First-principles data

Crystal, Symmetry, Theory, Result, observed
proustite (Ag₃AsS₃), -, HSE06, calculated VBM–CBM gap 1.77 eV, "band gap 1.85 eV (proustite, powder, diffuse reflectance spectroscopy)"
rhombohedral Li₄CdSb₂, "R3m, #160", r2SCAN+rVV10, net magnetic moment μ 0.00 μB per atom, -
trigonal Zr₈Nb₂Sb₇, "P3̄1m, #162", PBEsol, enthalpy of formation -0.70 eV/atom, -
rhombohedral AgSbP₂S₆, "R3̄, #148", "r2SCAN, of the electrons alone, at long wavelengths", index of refraction 2.619; birefringence 0.829, -
orthorhombic Pb₂OIF, "Cmme, #67", r2SCAN, ρ 7.95 g/cm3; energy above the lowest-energy combination of other phases -41 meV atom⁻¹; cohesive energy (E_coh) 3.70 eV/atom, -
tetragonal La₂Ge₂Br, "I4₁/amd, #141", r2SCAN, V/N 29.1 Å³/atom, -
triclinic Cs₂GaReO₆, "P1̄, #2", r2SCAN, net magnetic moment μ 0.00 μB per atom, -
rhombohedral Yb₂RhAg₃, "R3̄m, #166", r2SCAN, V/N 19.9 Å³/atom, -
rhombohedral MgB₂N₂, "R3̄m, #166", r2SCAN, average LO phonon energy 105 meV; high-frequency dielectric constant ε∞ used in the polaron model 5.14; ε_static (polaron model input) 9.5, -
niter (KNO₃), -, r2SCAN, εs 4.2, "static permittivity 4.37 (powder, 293 K, radio-frequency dielectric measurement)"
cubic NbTcSb, "F4̄3m, #216", r2SCAN, V/N 20.1 Å³/atom, -
monoclinic NaAlSiO₄, "P2₁, #4", r2SCAN+rVV10, V/N 13.7 Å³/atom, "NaAlSiO4 (P32): volume 13.44 Å³/atom (300 K, diffraction)"